Computed values

Formula & Symmetry & System & Functional & Remark & Result & measured \\
\hline
rhombohedral sodium iron bismuth oxide NaFe$_2$BiO$_6$ & R3, #146 & spins ferromagnetic & r2SCAN meta-GGA & - & highest spin moment of any atom 3.719 Bohr magnetons & - \\
tetragonal intermetallic Ru$_2$Ir$_9$Co & P4/mmm, #123 & +2.4% biaxial strain in the (001) plane & LDA (VWN) & doubtful & highest spin moment of any atom 0.365 Bohr magnetons & - \\
tetragonal intermetallic TiMn$_2$Pt & P4/mmm, #123 & spins parallel & GGA-PBEsol & - & highest spin moment of any atom 2.072 Bohr magnetons; DOS near E$_F$ (about ±0.4 eV) 1.152 states/eV per atom; spin polarisation near the Fermi level -32.78 % & - \\
monoclinic copper(III) fluoride (CuF$_3$) & C2/m, #12 & +1.5% shear strain between [010] and [001] & DFT-LDA & doubtful: a missing or small moment may come from starting with too little spin, or none & highest spin moment of any atom 0.000 Bohr magnetons & - \\
ScV2O6 & C2/m & - & GGA-PBEsol & - & highest spin moment of any atom 0.485 Bohr magnetons & - \\
tetragonal Tl$_2$VI$_5$Br & I4mm, #107 & - & DFT-LDA & - & highest spin moment of any atom 1.278 Bohr magnetons & - \\
TiNiSn & F-43m & on the lattice of ZrNiSn & BLYP & - & highest spin moment of any atom 0.000 Bohr magnetons; Poisson's ratio (Hill) 0.247; isotropic aggregate V$_P$ 4.460 km/s; transverse wave speed c$_T$ in a polycrystalline solid 2.585 km/s; Debye temperature from elastic constants 313.6 K & unstrained TiNiSn (F-43m): Debye temperature 417 K (calorimetric, low-temperature specific heat); unstrained TiNiSn (half-Heusler, F-43m): Poisson's ratio 0.271 (polycrystal, RUS) \\
tetragonal uranium gold phosphide UAuP$_2$ & I4/mmm, #139 & - & OFR2 & doubtful & highest spin moment of any atom 1.268 Bohr magnetons & - \\